{"compound": "HgBr3", "space_group": "C2, no. 5", "method": "RS-DDH", "calculated bandgap energy [eV]": 3.59}
{"compound": "ReVS2Se2", "space_group": "P-6m2", "method": "HSE06 hybrid DFT", "calculated bandgap energy [eV]": 0.00}
{"compound": "SiCl3", "space_group": "R-3, no. 148", "system": "sheared by +1.5% between the [1-100] and [11-20] axes", "method": "DD-r²SCANH", "remark": "doubtful: the k-points may have missed a band edge, or a crossing of bands", "calculated bandgap energy [eV]": 8.53}
{"compound": "Nb2SrSe6", "space_group": "P-31m, no. 162", "method": "M06-SX", "calculated bandgap energy [eV]": 1.48}
{"compound": "Mo2S3Te", "system": "sheet", "method": "evGW0@r²SCAN", "calculated bandgap energy [eV]": 2.34}
{"compound": "CaCu2Al", "space_group": "R-3m", "method": "HSE06 hybrid DFT", "calculated bandgap energy [eV]": 0.00}
{"compound": "MgPd5Hg2", "space_group": "I4/mmm", "method": "DFT-LDA", "calculated bandgap energy [eV]": 0.00}
{"compound": "TiIn", "space_group": "P4/mmm", "method": "HSE06 hybrid DFT", "calculated bandgap energy [eV]": 0.00}
{"compound": "HfSr2S4", "space_group": "Pbam, no. 55", "method": "DFT-LDA", "calculated bandgap energy [eV]": 1.32}
{"compound": "α-plumbic oxide", "space_group": "Pbcn, no. 60", "system": "pressurized to 4 GPa", "method": "vdW-DF-cx", "calculated bandgap energy [eV]": 0.00, "expt.": "PbO2 (β, P42/mnm) at ambient pressure: optical gap 1.7 eV"}
{"compound": "Nb4AgCu3O12", "space_group": "P1, no. 1", "system": "pressurized to 7.5 GPa", "method": "TASK", "calculated bandgap energy [eV]": 0.86}
{"compound": "NiAg2Cu4", "space_group": "R3m", "system": "at 15 GPa", "method": "r2SCAN meta-GGA", "calculated bandgap energy [eV]": 0.00}
{"compound": "SnGe2Si13", "space_group": "P-42m, no. 111", "method": "B1WC", "calculated bandgap energy [eV]": 0.95}
{"compound": "Ir2FeHf3", "space_group": "P4/mmm, no. 123", "system": "(001) plane strained biaxially by +1.2%", "method": "SOGGA", "calculated bandgap energy [eV]": 0.00}
{"compound": "Ni3Mg2Si Laves phase", "system": "-3% uniaxial strain parallel to [0001]", "method": "DFT-LDA", "calculated bandgap energy [eV]": 0.00}
{"compound": "Zn4CdMgSe6", "space_group": "P3m1, no. 156", "method": "SCAN", "calculated bandgap energy [eV]": 1.37}
{"compound": "UNaK2F6", "space_group": "Fm-3m, no. 225", "method": "SOGGA", "remark": "doubtful", "calculated bandgap energy [eV]": 0.00}
{"compound": "ScB12", "space_group": "Fm-3m", "method": "SCAN+rVV10", "calculated bandgap energy [eV]": 0.00, "expt.": "ScB12 (phase not stated): band gap 0 eV (a metal, no gap)"}
{"compound": "GaCoRuTa", "space_group": "F-43m, no. 216", "system": "(111)-plane biaxial strain: +2%, cell clamped out of plane", "method": "HSE06 hybrid DFT", "calculated bandgap energy [eV]": 0.00}
{"compound": "CN", "space_group": "P-6m2, no. 187", "method": "HSE06 hybrid DFT", "calculated bandgap energy [eV]": 0.00}
{"compound": "CeIrGe3", "space_group": "I4mm", "method": "HISS", "calculated bandgap energy [eV]": 0.00, "expt.": "band gap 0 eV (a metal, no gap)"}
{"compound": "Cu5S", "space_group": "C2/m, no. 12", "method": "HSE06 hybrid DFT", "remark": "doubtful: it relaxed to a cell whose proportions differ from the given one's by over 8%", "calculated bandgap energy [eV]": 0.00}
{"compound": "In2CuNi2", "space_group": "P3m1, no. 156", "method": "r2SCAN meta-GGA", "calculated bandgap energy [eV]": 0.00}
{"compound": "CdNaI3", "space_group": "R-3, no. 148", "system": "(0001) plane strained biaxially by +2%", "method": "RS-DDH", "calculated bandgap energy [eV]": 3.70}